First-principles data

CsAu3Se2 (cesium gold selenide) in P-3m1 by GGA-PBEsol => mean electron effective mass 0.35 m_e
Cs2AgSbCl6 double perovskite in Fm-3m, at 2 GPa by r²SCAN => lattice constant a 10.49 Å, density 4.073 g/cm³, mean distance to the nearest neighbour 2.837 Å, shortest distance from Sb to its first shell of neighbours 2.618 Å, longest distance from Sb to its first shell of neighbours 2.618 Å, change in volume -5.585 %; vs experimental value: Cs2AgSbCl6 (Fm-3m) at ambient pressure: a = 10.713 Å (powder X-ray diffraction)
intermetallic Pt2CuAl in I-4m2 by GGA-PBEsol => lowest optical phonon at the zone centre (negative if imaginary) 115.8 cm⁻¹
TiCl2 in Fm-3m by HSE06+D3(BJ) => net magnetic moment 0.7 μB/atom
TiP-type ZrAs in P63/mmc, at 4 GPa by r²SCAN => density of states within about 0.2 eV of the Fermi level 0.306 states/eV per atom
CdZnTe2 (cadmium zinc telluride) in P-4m2 by PET-OMAD-S (machine-learned potential) => bulk modulus 43 GPa
cubic Laves phase Zn2Hf by r²SCAN => volume 16 Å³/atom; vs experimental value: volume 16.34 Å³/atom (diffraction)
matlockite-type SrFBr by GGA-PBEsol => density 4.854 g/cm³, mean distance to the nearest neighbour 2.730 Å, lattice constant a 4.185 Å, lattice constant c 7.287 Å, mean distance from the Sr site to its 4 nearest neighbours 2.495 Å; vs experimental value: a = 4.218, c = 7.337 Å
GeSi3 in P-4m2, +1.2% (110) biaxial strain by PBE0 => theoretical smallest direct gap 2.084 eV
Pd in Fm-3m, at 15 GPa by EAM (force field) => volume 14 Å³/atom; vs experimental value: Pd (Fm-3m) at ambient pressure: volume 14.71 Å³/atom (diffraction)
HfTiNbN3 in I4mm by PET-MAD-S 1.6 (machine-learned potential) (remark: without LO-TO splitting) => highest zone-center phonon frequency 584 cm-1
NiRu in P4/mmm by GGA-PBEsol => elastic Debye temperature 503.4 K